{"compound": "Li₆C₃Cl₂", "space_group": "Pbca, orthorhombic", "method": "r²SCAN", "lattice thermal conductivity along the most conductive direction at 300 K (BTE, r2SCAN) [W m-1 K-1]": 1.91}
{"compound": "SrCu2Al", "space_group": "P63/mmc", "method": "PBEsol", "density [g/cc]": 4.86, "decomposition energy (negative if stable) [meV/atom]": -2, "DOS(EF) [per eV per atom]": 0.45}
{"compound": "AgGaGeSiP4", "space_group": "I-4", "method": "r²SCAN", "density [g/cc]": 4.16, "decomposition energy (negative if stable) [meV/atom]": 15, "cohesive energy (E_coh) [eV atom⁻¹]": 3.67}
{"compound": "MoTc (01-11) surface", "space_group": "P-3m1, trigonal", "method": "r²SCAN+rVV10", "surface energy [J m⁻²]": 3.26}
{"compound": "W₃B₅", "space_group": "P-62m, hexagonal", "system": "spin-orbit: if heavy", "method": "Eliashberg theory (on r²SCAN's linear response, with PBEsol's spin-orbit correction)", "coherence length ξ of the defect-free superconductor from r2SCAN, with any correction for spin-orbit interaction [nm]": 144, "r2SCAN Fermi-surface spread of the superconducting gap Δk, including any spin-orbit correction [%]": 69, "λ × mean-squared phonon energy from r2SCAN (SOC correction included, if any) [meV²]": 1032}
{"compound": "Mg₂Zr₃N₅", "space_group": "C2/m, monoclinic", "method": "r²SCAN+rVV10", "bulk modulus K [GPa]": 215}
{"compound": "Pt₃SnO₈", "space_group": "P2/m, monoclinic", "method": "r²SCAN", "shear modulus G [GPa]": 62, "modulus of elasticity in tension [GPa]": 159}
{"compound": "gallium", "space_group": "Ibam, orthorhombic", "system": "spin-paired calculation", "method": "r²SCAN", "density [g/cc]": 6.33, "cohesive energy (E_coh) [eV atom⁻¹]": 2.73, "DOS(EF) [per eV per atom]": 0.33, "experiment": "Ga (Cmce): cohesive energy = 276 kJ/mol (heat of atomization); Ga (alpha (A11), Cmce): density = 5.91 g/cm³"}
{"compound": "SnF₃", "space_group": "R-3, rhombohedral", "method": "r²SCAN+rVV10", "formation energy [eV atom⁻¹]": -2.61}
{"compound": "zinc-blende beryllium selenide", "method": "G0W0 with the Wannier-Mott model (from r²SCAN)", "remark": "with the binding by the Wannier-Mott model", "lowest zero-momentum exciton energy EX (G0W0/BSE) [eV]": 5.99}
{"compound": "V₂Mn₅Co₂Ga₃", "space_group": "Immm, orthorhombic", "method": "r²SCAN", "maximum local magnetic moment [Bohr magnetons]": 3.56, "spontaneous magnetization [T]": 0.17, "magnitude of the spin polarisation of the Fermi-level density of states [%]": 38}
{"compound": "FeCoAl", "space_group": "P3m1", "system": "(0001) surface", "method": "r²SCAN", "surface energy [J m⁻²]": 2.33}
{"compound": "HgCdTeSe", "space_group": "R3m", "method": "r²SCAN", "total magnetic moment per atom [μB per atom]": 0.00}
{"compound": "SnGe₅O₁₂ (10-12) surface", "space_group": "P-31m, trigonal", "method": "r²SCAN", "surface energy [J m⁻²]": 1.20}
{"compound": "ScNiAs", "space_group": "F-43m, cubic", "system": "temperature: 300, bands: hse06, carriers: holes, doping: 19", "method": "phonons at Γ and the response to a field (r²SCAN)", "static dielectric constant εs (AMSET input)": 19.6, "effective polar optical phonon energy [meV]": 34}
{"compound": "Y5SeS4", "space_group": "I4/m", "method": "r²SCAN", "total magnetic moment per atom [μB per atom]": 0.00}
{"compound": "CaSnO3", "space_group": "Pnma", "method": "r²SCAN", "shear modulus G [GPa]": 89, "modulus of elasticity in tension [GPa]": 227, "experiment": "shear modulus = 89.3 GPa (powder, ultrasonic interferometry)"}
{"compound": "Ra₄ZrTi₂SnO₁₂", "space_group": "R-3m, rhombohedral", "system": "start: r²SCAN, carriers: holes", "method": "G₀W₀@r²SCAN, with spin-orbit coupling where it matters, at 300 K", "G0W0 hole density-of-states effective mass [m₀]": 1.62}
{"compound": "Mg₃Al₂N₄", "space_group": "C2/c, monoclinic", "method": "r²SCAN+rVV10", "total magnetic moment per atom [μB per atom]": 0.00}
{"compound": "Ta5W4B2", "space_group": "P4/mbm", "method": "r²SCAN", "calculated Eg [eV]": 0.00}
{"compound": "AgCu₂VSe₄ (112) surface", "space_group": "P-42m, tetragonal", "method": "r²SCAN", "remark": "may be polar", "surface energy [J m⁻²]": 0.55}
{"compound": "LiBaH3", "space_group": "Pm-3m", "system": "(110) surface", "method": "r²SCAN", "remark": "may be polar", "surface energy [J m⁻²]": 1.68}
{"compound": "NiS", "space_group": "Pm-3m", "method": "a learned potential, quasi-harmonic to first order, on a structure that the potential relaxed and DFT didn't", "axial thermal expansivity (1/c)(dc/dT) at 300 K from an ML potential [ppm/°C]": 9.8, "experiment": "NiS (R3m): linear thermal expansion coefficient = 14.5 10⁻⁶/K (295 K)"}
{"compound": "Cs₇O₂I₃", "space_group": "Cmmm, orthorhombic", "method": "r²SCAN", "r2SCAN electron-phonon coupling constant λ at a doping of 0.1 electrons per atom": 0.30, "logarithmic moment ω_log of the r2SCAN Eliashberg spectral function at a doping level of 0.1 e⁻/atom [meV]": 5.2, "superconducting Tc from an anisotropic r2SCAN calculation with 0.1 extra electrons/atom [K]": 0.0, "SC transition temperature (r2SCAN, electron-doped, 0.1 e⁻/atom) [K]": 0.0}